Calculations on CaCO3 [Ama2] with DFT (r2SCAN) yield a ΔE_f of -2.39 eV per atom. In experiments on CaCO3 (calcite, R-3c), the formation enthalpy is -1206.9 kJ/mol. Calculations on K3As (potassium arsenide) [P6_3/mmc] with vdW-DF-cx yield a net magnetization of 0.00 Bohr magnetons per atom. Calculations on orthorhombic indium monosulfide with r2SCAN+rVV10 yield a mean atomic volume of 23.7 A^3/atom. In experiments on it, the volume is 23.29 Å³/atom (diffraction). Calculations on C15 YNi2 with DFT (r2SCAN) yield a density of 7.59 g/cm³, a decomposition energy (negative if stable) of 5 meV atom⁻¹, an E_coh of 4.84 eV per atom and a DOS at E_F of 0.39 per eV per atom. Calculations on Ca2ZrTiO6 [R3] with DD-r2SCANH with spin-orbit coupling yield a calculated electronic band gap of 5.73 eV. Calculations on Ca3La2YO3(BO3)3 [P1] with hybrid DFT (HSE06) yield a calculated electronic band gap of 5.68 eV. With DFT (r2SCAN), we obtain for Ca2N (dicalcium nitride) [R-3m] a ΔE_f of -0.90 eV per atom. Calculations on NH3F8 [R3m] with the Bethe-Salpeter equation for an X-ray absorption spectrum (on r2SCAN's bands) yield a X-ray absorption cross section at the first maximum of the nitrogen K edge from the Bethe–Salpeter equation of 28.614 Mb. With hybrid DFT (HSE06), we obtain for CaMg(TeO3)2 [R-3] a calculated E_g^dir of 3.72 eV. Calculations on LuAlB2O6 [C2/c] with DFT (r2SCAN) yield an ε_elec from r2SCAN of 3.38. Calculations on Li3(N3)Br2 [C2/m] with DFT (r2SCAN) yield a net magnetization of 0.00 Bohr magnetons per atom. Calculations on KNa2BN2 [I4/mmm] with rev-vdW-DF2 yield a ΔE_f of -0.61 eV per atom. With vdW-DF-cx, we obtain for ordered Ta0.5Nb0.5SCl [P3m1] a calculated E_g^dir of 1.01 eV. Calculations on InSiHS [P2_1/m] with a fit to the RPA's screening (on r2SCAN's bands) yield a screening wavenumber of 1.17 Å⁻¹. With hybrid DFT (HSE06), we obtain for ThPoO4 [P4/mmm] a calculated electronic band gap of 1.97 eV. With hybrid DFT (HSE06), we obtain for B1 thallium chloride a calculated E_g^dir of 3.02 eV. Measurements on TlCl (CsCl structure, Pm-3m) find a smallest direct gap of 3.41 eV (4.2 K, X6+ to X6-).